First-principles data

Formula, Space group, Case, Theory, Remark, V/N [Å3/atom], experiment
Ti3Ag3Au, #65, -, PET-OMat-S (machine-learned potential), -, 17.2, -
MoW6, #12, -, EAM (force field), -, 15.9, -
NbWC2, #25, +3% uniaxial strain parallel to [100], PET-OMAD-S (machine-learned potential), -, 11.0, -
ordered In0.2Ga0.8As, #8, -, GFN1-xTB (tight binding), -, 24.2, -
NiAs-type IrSn, P63/mmc, +1.5% biaxial strain in the (11-20) plane, PBEsol, -, 19.3, unstrained IrSn (P63/mmc): volume 19.05 Å³/atom (diffraction)
GaBP2, #156, (11-20) in-plane biaxial strain of +1.6%, PET-MAD-S 1.6 (machine-learned potential), -, 16.1, -
Rh5AgP, #123, -, r²SCAN, -, 14.4, -
PbZn7O8, #156, -, r²SCAN, -, 12.8, -
Mg4PdAu2, #166, -, PBEsol, -, 18.4, -
Li2Au2SeS, #12, (010) in-plane biaxial strain of +0.5%, PBEsol, -, 23.5, -
MnP-type MoAs, #62, (001) in-plane biaxial strain of +2%, PBEsol, -, 16.2, -
Ba4AlInSn2Sb2, Pm, -, PET-OMAD-S (machine-learned potential), -, 35.9, -
PdAu2Sn4, #166, -, PET-OMat-S (machine-learned potential), -, 23.7, -
LaCoSn6, P4/mmm, at 1.5 GPa, r²SCAN, -, 25.7, -
AuS2TaO7, #63, -, r2SCAN+D3(BJ), -, 13.6, -
Ga5N2As3, R3m, -, PBEsol, -, 17.9, -
Pt5Ni2Ge4, #156, -, r²SCAN, -, 15.5, -
VCu7, #225, -, PBEsol, -, 11.8, -
Sr2Ti2Sb2OF2, #139, (001) in-plane biaxial strain of +2%, SevenNet-0 (machine-learned potential), -, 20.3, -
SbGaO2Se, #99, (001) in-plane biaxial strain of -1.5%, PBEsol, -, 16.0, -
alpha-Y2Si2O7, P-1, -1% uniaxial strain along [001], PBEsol, -, 11.8, unstrained Y2Si2O7 (P-1): volume 11.89 Å³/atom (diffraction)
Nb3Mo3Ni2, #99, -, r²SCAN, -, 15.3, -
LaTaO4, #36, -, SevenNet-0+D3(BJ) (machine-learned potential), -, 13.7, volume 13.63 Å³/atom (diffraction)
VW3Se7Te, #156, -, rVV10, -, 21.9, -
ZrTaPt8, #65, -, PET-OMAD-S (machine-learned potential), -, 15.7, -
Mn3Sn, #225, -1.5% uniaxial strain parallel to [001], r2SCAN+rVV10, not the ground state; doubtful, 16.0, unstrained Mn3Sn (P63/mmc): volume 15.77 Å³/atom (diffraction)
HgBe4SSe4, #160, -, HSE06, -, 18.5, -
wolframite-type MgMoO4, -, -, r²SCAN, -, 10.9, "MgMoO4 (C2/m): volume 13.23 Å³/atom (293 K, diffraction)"
Be2Zn5S7, #160, (0001) in-plane biaxial strain of +1%, r²SCAN, -, 18.4, -
Ca3NiMnO6, #167, (11-20) in-plane biaxial strain of -2.4%, MACE-MPA-0 (machine-learned potential), not the ground state, 11.5, -
CoPSe, #14, at a pressure of 6 GPa, r²SCAN, -, 14.3, -
Au4CoSn2S7, #5, -, MACE-MPA-0 (machine-learned potential), not the ground state, 25.4, -